revM11 run on silver mercury gallium selenide (AgHg2GaSe4) (I-42m, No. 121), on the lattice of AgCd2GaSe4 finished: calculated minimum direct band gap = 4.613 eV
GLLB-SC run on barium strontium niobium oxide (Ba3SrNb2O9) (P-3m1, No. 164), +2.4% biaxial strain in the (0001) plane finished: calculated minimum direct band gap = 5.369 eV
r²SCAN+D3(BJ) run on CdIn2SiO6 (R3) finished: calculated minimum direct band gap = 2.269 eV
HISS run on Cd2GeSiAs4 (I-4, No. 82), at 3 GPa finished: calculated minimum direct band gap = 1.703 eV
Hartree-Fock run on NaSbTe2 (R3m, No. 160) finished: calculated minimum direct band gap = 5.943 eV; vs experiment: NaSbTe2 (alloy, Fm-3m): band gap 0.47 eV
r²SCAN+rVV10 run on Li4OBrI (I4mm, No. 107) finished: calculated minimum direct band gap = 5.220 eV
hybrid DFT (HSE06) run on InSb-I, +3.6% uniaxial strain along [110] (remark: doubtful: the gap is so narrow that the bands may be crossed or inverted) finished: calculated minimum direct band gap = 0.147 eV; vs experiment: unstrained InSb (zincblende, F-43m): band gap 0.17 eV (300 K)
r²SCAN+rVV10 run on Mo2S2SeTe (Cm, No. 8) finished: calculated minimum direct band gap = 1.436 eV